We ran a learned potential, on a structure that the potential relaxed and DFT didn't on AgF4K (C2/m) and found that its mean atomic volume of the structure optimised with a machine-learned potential and not with DFT is 16.51 Å3/atom, its MLIP formation energy (MLIP-relaxed structure, no DFT relaxation) is -1.742 eV per atom and its MLP-predicted formation energy with respect to competing phases for a structure relaxed by the MLP only, without DFT is 20 meV atom⁻¹. In the lab, AgF4K (I4/mcm) shows a volume of 16.46 Å³/atom (diffraction).
We ran HSEsol on Ca2PdN2 (Cmc21) and found that its calculated energy band gap is 2.46 eV.
We ran r2SCAN on AsNa2SbSe4 (P1) and found that its formation energy is -0.70 eV per atom.
When I3InV (R3c) is calculated with r2SCAN+U+rVV10, the maximum altermagnetic spin splitting is 0.10 eV and the energy by which the lowest altermagnetic ordering is favored over its best non-AM competitor is 3.2 meV per magnetic atom.
We ran r2SCAN on Fe2O8P2Rb (I-4) and found that its max. atomic moment is 3.54 Bohr magnetons, its magnetic polarization J is 0.00 T, its magnitude of the spin polarization at the Fermi level is 0.0 % and its energy gain of the FM state over the most stable alternative spin configuration is -10 meV per magnetic atom.
When LiCaAs (Pnma) (no spin) is calculated with PBE, the formation energy is -1.07 eV per atom.
We ran r2SCAN on β-O5V2 (P21/m) and found that its density is 3.71 g/cc, its decomposition energy ΔEd (compound minus competing phases) is 24 meV atom⁻¹ and its cohesion energy is 5.81 eV per atom. When O5V2 (Pmmn) is measured, the density is 3.358 g/cm³. When O5V2 (orthorhombic, Pmmn) is measured, the cohesive energy is 3802 kJ/mol, or 5.629 eV per atom (atomization energy at 0 K).
We ran r2SCAN on Ca2LuN2 (P63/mmc) and found that its density is 4.89 g/cc, its decomposition energy ΔEd (compound minus competing phases) is 37 meV atom⁻¹, its cohesion energy is 4.94 eV per atom and its total DOS at the Fermi energy is 0.14 per eV per atom.
When Na3ScSe5Zr (Cm) is calculated with vdW-DF3-opt2, the magnetization M is 0.00 μB/atom.
When As2K2Ni (I41/amd) is calculated with PBE, the volume is 27.7 Å3/atom. In experiments on As2K2Ni (Cmcm), the volume is 26.32 Å³/atom (diffraction).
When EuBiO4 (C2/c) is calculated with the Hubbard-I limit (on PBEsol, with multiplets scaled to measurement), the CT energy (filled bands → 4f) is 3.6 eV and the Hubbard-I lanthanide valency is 3.
When CrGe2LiO6 (C2/c) is calculated with r2SCAN+U, the formation energy is -2.10 eV per atom.
We ran r2SCAN on ClSeV (I-4m2) and found that its max. atomic moment is 1.85 Bohr magnetons, its magnetic polarization J is 0.36 T and its energy gain of the FM state over the most stable alternative spin configuration is 2 meV per magnetic atom.
We ran PBE on Ta2OsB2 (Cmmm) and found that its formation energy is -0.64 eV per atom.
When Ba2BiInO6 (Fm-3m) is calculated with r2SCAN, the density is 7.61 g/cc and the cohesion energy is 4.72 eV per atom.
We ran r2SCAN on MnSiY (Pnma) and found that its max. atomic moment is 3.65 Bohr magnetons, its magnetic polarization J is 0.00 T, its magnitude of the spin polarization at the Fermi level is 0.0 % and its energy gain of the FM state over the most stable alternative spin configuration is -119 meV per magnetic atom.
We ran HSE06 on AgF3Mg (R-3c) and found that its magnetization M is 0.00 μB/atom.
We ran r2SCAN on dolomite-type B2MgO6Sn and found that its density is 4.52 g/cc, its decomposition energy ΔEd (compound minus competing phases) is -22 meV atom⁻¹ and its cohesion energy is 5.96 eV per atom.
We ran PBE on Gd3O8Rb3Sr2 (R-3m) and found that its max. atomic moment is 6.81 Bohr magnetons, its magnetic polarization J is 0.29 T and its energy gain of the FM state over the most stable alternative spin configuration is -4 meV per magnetic atom.
We ran r2SCAN on KMnO4 (R-3m) and found that its magnetization M is 0.00 μB/atom.
We ran r2SCAN on Co3VSe4 (P-43m) and found that its volume is 21.6 Å3/atom.
We ran r2SCAN on K3ReO2(CN)4 (P-1) and found that its magnetization M is 0.00 μB/atom.
We ran HSE06 on GaLuO6W (P312) and found that its calculated energy band gap is 4.30 eV.
When K3Mn2F9 (R3m) is calculated with r2SCAN+U, the density is 3.02 g/cc and the decomposition energy ΔEd (compound minus competing phases) is 95 meV atom⁻¹.
When BrF8Nb (C2) is calculated with r2SCAN+rVV10, the formation energy is -2.39 eV per atom.
We ran PBE on hexagonal Ni2In (P63/mmc) and found that its magnetization M is 0.00 μB/atom.
When Cl3CsTi (Imm2) is calculated with r2SCAN+rVV10, the max. atomic moment is 1.40 Bohr magnetons, the magnetic polarization J is 0.00 T and the energy gain of the FM state over the most stable alternative spin configuration is -98 meV per magnetic atom.
We ran r2SCAN on LiScAs (P63/mmc) and found that its formation energy is -1.01 eV per atom.
We ran r2SCAN on Ni3Pt2Sn4 (P3m1) and found that its formation energy is -0.35 eV per atom.
When LuBi(BO3)2 (Pc) is calculated with PBEsol, the density is 6.97 g/cc.
When Cl14Co3Tl8 (C2) is calculated with r2SCAN+U+rVV10, the volume is 26.5 Å3/atom.
When CsN2V (C2/c) is calculated with r2SCAN+rVV10, the density is 3.98 g/cc, the decomposition energy ΔEd (compound minus competing phases) is 166 meV atom⁻¹ and the cohesion energy is 4.69 eV per atom.